Formula; Symmetry; Case; Method; Cell volume per atom [Å³ per atom]; observed
monoclinic HfZr₃N₄; C2/m, no. 12; -1% axial strain in the [100] direction; PET-MAD-S 1.6 (machine-learned potential); 12.0; -
orthorhombic BaTiO₃; -; -; PBEsol; 12.8; volume 12.87 Å³/atom (diffraction)
L12 PtNi₃; -; under an applied pressure of 2 GPa; PET-OMat-S (machine-learned potential); 12.0; -
zinc-blende GeC; F4̄3m, no. 216; biaxial ε∥ = -1.5%, (110) plane; LDA; 11.4; -
monoclinic YScN₂; C2/m, no. 12; -; PBEsol; 12.8; -
tetragonal RuCoPtSi₆; I4mm, no. 107; -; PBE; 14.9; -
AgIn; P-3m1; +2% biaxial strain in the (0001) plane; r2SCAN; 21.6; -
chalcopyrite MgSiP₂; I4̄2d, no. 122; -; PET-OMat-S (machine-learned potential); 21.2; volume 20.65 Å³/atom (diffraction)
rhombohedral BiSbSeTe₂; R3m, no. 160; +2.4% axial strain in the [0001] direction; LDA; 30.7; -
ZrWSe5; I4mm; at 1.5 GPa; MACE-MPA-0 (machine-learned potential); 39.7; -
trigonal B₃AsSb₂; P3m1, no. 156; -; PET-OMAD-S (machine-learned potential); 16.4; -
orthorhombic LiBiSCl₂; Cmcm, no. 63; -; LDA; 20.6; -
GeMoO5; Pmn21; +1.5% uniaxial strain along [010]; PBEsol; 12.4; -
monoclinic Ga₄Al₃As₇; Cm, no. 8; biaxial ε∥ = +2.4%, (100) plane; MACE-MPA-0 (machine-learned potential); 24.3; -
alpha-Si₃N₄; -; biaxial ε∥ = +1%, (0001) plane; PBE; 10.8; unstrained Si3N4 (P31c): volume 10.49 Å³/atom (diffraction)
rhombohedral SbFeO₃; R3c, no. 161; -; PBEsol; 12.3; -